Calculated properties

Formula  Space group  Case  experiment  Functional  Remark  Result
fluorite CdF2  -  -1.5% uniaxial strain along [110]  unstrained CdF2 (Fm-3m): band gap = 8.0 eV (approximate)  HSE06@PBE  -  computed energy gap 5.1 eV
ZnS  P63/mmc  -  ZnS (phase not stated): density = 4.08 g/cm³ (CVD)  r2SCAN  -  calculated density 4.930 g/cc; mean nearest-neighbour (NN) spacing 2.541 Å; a-axis lattice constant 3.592 Å; unit cell dimension c 5.875 Å; shortest distance between zinc and a neighbouring atom 2.541 Å
MoSe2  -  sheet, -1.2% uniaxial strain in its plane, at right angles to a shortest lattice vector  -  HSE06@PBE  -  electron affinity (EA) 3.4 eV
In3NPAs  P3m1, trigonal  -  -  r2SCAN  -  volume 23 A^3/atom
rutile SnO2  P42/mnm  -  highest zone-centre phonon = 776 cm⁻¹ (rutile, single crystal, B2g, Raman)  PBEsol  without LO-TO splitting  maximum zone-center phonon frequency (no LO-TO splitting) 733 cm⁻¹
Li8SiGeO8  Amm2, orthorhombic  +1.6% uniaxial strain along [010], other dimensions held  -  PBEsol  -  mean nearest-neighbour (NN) spacing 1.816 Å; d_min(Si–first shell) 1.655 Å; longest center-to-vertex distance in the Si coordination polyhedron 1.666 Å
In2GaAlO6  R3  -  -  MACE-MPA-0+D3(BJ) (machine-learned potential)  -  volume 11 A^3/atom
V2WNb2C5  R-3m, rhombohedral  -  -  PBEsol  -  a-axis lattice constant 3.050 Å; unit cell dimension c 37.13 Å; calculated density 8.850 g/cc; mean nearest-neighbour (NN) spacing 2.137 Å; d_min(C–first shell) 2.099 Å; longest center-to-vertex distance in the C coordination polyhedron 2.210 Å
ZrTaNbN3  Amm2, orthorhombic  -1.5% uniaxial strain along [100]  -  PET-OMat-S (machine-learned potential)  -  volume 11 A^3/atom
MgZn3SSe3  Pm  -2% biaxial strain in the (001) plane  -  r2SCAN  -  volume 22 A^3/atom
Si4GeSn3  R3m, rhombohedral  +0.8% biaxial strain in the (0001) plane  -  GFN1-xTB (tight binding)  -  strain energy 0.944 meV per atom; mean in-plane normal stress in the tension-positive convention 0.700 GPa
Li12TeMoN8  P-4m2  -  -  PBEsol  -  hole conductivity effective mass (directional harmonic mean) 2.309 mₑ
WMoS4  -  atomically thin sheet, +3% uniaxial strain in its plane, at right angles to a shortest lattice vector, other dimensions held  -  GFN1-xTB (tight binding)  -  lowest optical phonon frequency at Γ (imaginary shown as negative) 112.9 cm⁻¹
K3SI  R3, rhombohedral  -  -  PET-MAD-S 1.6 (machine-learned potential)  -  heat of formation -1.4 eV atom⁻¹
EuAl4  I4/mmm  -  -  LDA  -  average DOS within approximately ±0.2 eV of the Fermi level 0.406 states/eV per atom; maximum site-projected spin moment 6.703 μ_B
Ga2TeSe  R3m, rhombohedral  -  -  PET-MAD-S 1.6+D3(BJ) (machine-learned potential)  -  second-order elastic constant C44 10.11 GPa; polycrystalline Poisson's ratio ν (Hill average) 0.234
ZrPtSi2  Pmc21, orthorhombic  +2% uniaxial strain along [010], other dimensions held  -  PBE  -  average DOS within approximately ±0.2 eV of the Fermi level 0.497 states/eV per atom
HgZnSSe  R3m, rhombohedral  -  -  Stillinger-Weber (force field)  -  shear modulus (VRH average) 28.27 GPa; Young's modulus E in the Hill approximation 74.82 GPa; second-order elastic constant C11 110.9 GPa; second-order elastic constant C12 51.20 GPa; second-order elastic constant C13 48.57 GPa; second-order elastic constant C33 117.2 GPa
zeta′-Au5Sn  -  -4.5% uniaxial strain along [1-100]  unstrained Au5Sn (R32): volume = 17.88 Å³/atom (diffraction)  LDA  -  volume 17 A^3/atom
2H-CuInO2  -  +1.2% shear strain between [11-20] and [0001]  -  r2SCAN  -  lowest optical phonon frequency at Γ (imaginary shown as negative) 37.45 cm⁻¹
4H-SnSe2  P63mc  -  SnSe2 (CdI2 type (C6), P-3m1): smallest direct gap = 1.62 eV (direct transition, optical absorption)  GW (G0W0 from PBE)  -  computed lowest direct band-gap energy E_dir 0.980 eV
Ag3Zn3Sn2  Pmm2, orthorhombic  -  -  PBE  doubtful  average DOS within approximately ±0.2 eV of the Fermi level 0.336 states/eV per atom
ZrTi3CrN5  I4mm, tetragonal  -  -  PBE  -  heat of formation -1.4 eV atom⁻¹
Al8P7As  Cm, monoclinic  +2% biaxial strain in the (010) plane, other dimensions held  -  GLLB-SC  doubtful  hole conductivity effective mass (directional harmonic mean) 0.433 mₑ